| compound | symmetry | functional | remark | result | observed |
|---|---|---|---|---|---|
| tetragonal CaRu₂Ge₂ | I4/mmm | r2SCAN+DMFT at 600 K with a fixed double counting, paramagnetic | - | paramagnet's gap by DMFT 0.0 eV; mass enhancement by DMFT 1.11; electronic heat capacity coefficient γ by DMFT, per formula unit 4.2 mJ/(mol K²); largest instantaneous local moment along one axis by DMFT 1.43 μB; paramagnet's largest lasting local moment along one axis by DMFT 0.05 μB | - |
| cubic NaBaTaSiO₆ | F-43m | a learned potential, on a structure that the potential relaxed and DFT didn't | - | volume by a learned potential, on a structure that it relaxed and DFT didn't 11.08 Å³ per atom; formation energy by a learned potential, on a structure that it relaxed and DFT didn't -2.982 eV per atom; energy above rivals by a learned potential, on a structure that it relaxed and DFT didn't 168 meV per atom | - |
| cubic ZnNb₂Te₄ | F-43m | r2SCAN+rVV10 | the magnetic order is undecided | net moment 0.3 μB per atom | - |
| monoclinic FeTiSnO₆ | P2 | r2SCAN+U+rVV10 | - | calculated least direct gap 2.39 eV | - |
| hexagonal La₃PdInS₇ | P6₃ | HSE06 | - | calculated band gap 0.9 eV | - |
| CaCuSnS2 | Pm | r2SCAN | - | volume 22 Å³ per atom | - |
| hexagonal YCoZn₄ | P-6m2 | r2SCAN | - | shear modulus 55 GPa; Young's modulus 140 GPa | - |
| triclinic Ba₃RuP₃ | P1 | r2SCAN | - | net moment 0.0 μB per atom | - |
| tetragonal Mg₄Si | P4/nmm | r2SCAN | - | energy of formation -0.1 eV per atom | - |
| Ca3TeSe2 | P-3m1 | r2SCAN | - | calculated band gap 1.7 eV | - |
| B2 lanthanum nitride | - | r2SCAN | - | volume 16 Å³ per atom | LaN (Fm-3m): volume 18.62 Å³/atom (diffraction) |
| B1 rubidium fluoride(210) surface | - | r2SCAN | - | surface energy 0.3 J/m² | - |